| crystal | space group | case | method | remark | result | experiment |
|---|---|---|---|---|---|---|
| ordered Sn₀.₅Ge₀.₅Se₂ | P4̄2c | - | r²SCAN | - | G_VRH 10.70 GPa; aggregate Young's modulus Y (VRH) 27.89 GPa; elastic stiffness coefficient c11 38.36 GPa; elastic stiffness coefficient c12 7.12 GPa; elastic stiffness coefficient c13 24.01 GPa | - |
| GeSiO4 | P-421m | -1.6% biaxial strain in the (100) plane | GGA-PBEsol | without LO-TO splitting | maximum zone-center phonon frequency (no LO-TO splitting) 887 cm^-1 | - |
| MnRu₅Ga₄ intermetallic | P4/mmm | - | MACE-MPA-0 (machine-learned potential) | - | G_VRH 99.26 GPa; aggregate Young's modulus Y (VRH) 256.9 GPa; elastic stiffness coefficient c11 325.3 GPa; elastic stiffness coefficient c12 146.1 GPa; elastic stiffness coefficient c13 146.7 GPa; elastic stiffness coefficient c33 344.4 GPa | - |
| strontium vanadium aluminum sulfide SrVAlS₄ | P4/nbm | - | GGA-PBEsol | - | elastic stiffness coefficient c44 9.78 GPa; highest spin magnetic moment among all atomic sites 1.678 μB; polycrystalline Poisson's ratio ν (Hill average) 0.310; vL (polycrystal) 4.408 km s⁻¹; aggregate shear-wave velocity VS 2.312 km s⁻¹; Debye characteristic temperature from elastic data 270.9 K | - |
| C₅H₈S₃ | C2/c | - | rVV10 | - | ΔHf -0.13 eV per atom | - |
| NbVO4 | Pmc21 | - | r²SCAN | - | Debye characteristic temperature from elastic data 417.5 K | - |
| germanium-III | - | (001) biaxial strain, ε = -0.5% | GGA-PBEsol | - | direction-averaged hole mass mh (harmonic mean) 0.167 m0; E(ε) − E(0) 0.518 meV/atom; average in-plane normal stress (+ tensile, − compressive) -0.792 GPa | unstrained Ge (diamond, Fd-3m): hole mass 0.3 m_e (300 K) |
| Ge₂Bi₂S₅ | Cm | - | HSE | - | computed Eg^dir 1.078 eV | - |
| HgMgSeTe | Pmn21 | - | SCAN | - | ΔHf -0.74 eV per atom | - |
| hafnium tin selenide HfSn₄Se₁₀ | P3̄m1 | - | rev-vdW-DF2 | - | volume per atom 26.1 A^3/atom | - |
| AuIn2 | Pnma | -1% biaxial strain in the (001) plane | r²SCAN | - | unit-cell parameter a 7.446 Å; cell length b 4.132 Å; lattice constant c 8.689 Å; ρ 10.60 g/cm3; nearest-neighbor distance averaged over all atoms 2.827 Å; shortest bond length from Au to its first coordination sphere 2.750 Å | unstrained AuIn2 (Fm-3m): density 10.3 g/cm³ |
| manganese silicon nitride | P6₃/mmc | - | GGA-PBEsol | not the ground state | ΔHf -0.25 eV per atom | - |
| CaGa2Se2Te2 | Cccm | +2.4% biaxial strain in the (001) plane | HSE | - | unit-cell parameter a 6.714 Å; cell length b 11.20 Å; lattice constant c 11.13 Å; ρ 4.705 g/cm3; nearest-neighbor distance averaged over all atoms 2.622 Å; shortest bond length from Se to its first coordination sphere 2.443 Å | - |
| AgGaP₂Se₆ | P3̄1c | (0001) biaxial strain, ε = +0.5% | HSE06+D3 | - | unit-cell parameter a 6.403 Å; lattice constant c 13.62 Å; ρ 4.899 g/cm3; nearest-neighbor distance averaged over all atoms 2.304 Å; shortest bond length from Se to its first coordination sphere 2.192 Å; longest Se–X distance (X = first-shell neighbor) 2.192 Å | unstrained AgGaP2Se6 (P-31c): a = 6.375, c = 13.32 Å (diffraction); unstrained AgGaP2Se6 (β, trigonal): density 5.05 g/cm³ (calculated from lattice parameters, X-ray density) |
| Li2NiO2 | P-3m1 | spins 120° spiral | GGA-PBEsol | - | nearest-neighbor distance averaged over all atoms 1.935 Å | - |
| Hg₇O₃Cl₂ | Pbcm | (001) biaxial strain, ε = -1% | DSH+SOC | - | computed energy gap 2.23 eV | - |
| MnAu7 | Fm-3m | on the lattice of MnRh7 | r²SCAN | - | net magnetic moment μ 0.00 μB/atom | - |
| Ag₂Cu₃ intermetallic | R3̄m | - | PET-OMat-S (machine-learned potential) | - | incompressibility 114 GPa | - |
| W₃Ag₂Ni intermetallic | P4/mmm | - | HSE03 | - | volume per atom 15.1 A^3/atom | - |
| Hf₂V₃Rh intermetallic | R3̄m | (0001) biaxial strain, ε = +1% | HSE | - | electronic density of states near the Fermi level (within about 0.2 eV) 0.268 states/eV per atom; E(ε) − E(0) 2.614 meV/atom; average in-plane normal stress (+ tensile, − compressive) 2.643 GPa | - |
| Ti₄AlN₃ MAX phase | - | (101̄0) biaxial strain, ε = +2% | LDA+U | - | E(ε) − E(0) 11.55 meV/atom; average in-plane normal stress (+ tensile, − compressive) 8.268 GPa | - |
| calcium ruthenium carbide CaRuC | P4/nmm | - | HSEsol | - | computed energy gap 0.00 eV | - |
| lead zirconium selenide PbZrSe₃ | Amm2 | - | GGA-PBEsol | - | ΔHf -0.82 eV per atom | - |
| Co₂IrNi₃Ga₂ intermetallic | P4̄m2 | (001) biaxial strain, ε = +0.75% | AM05 | - | net magnetic moment μ 0.54 μB/atom | - |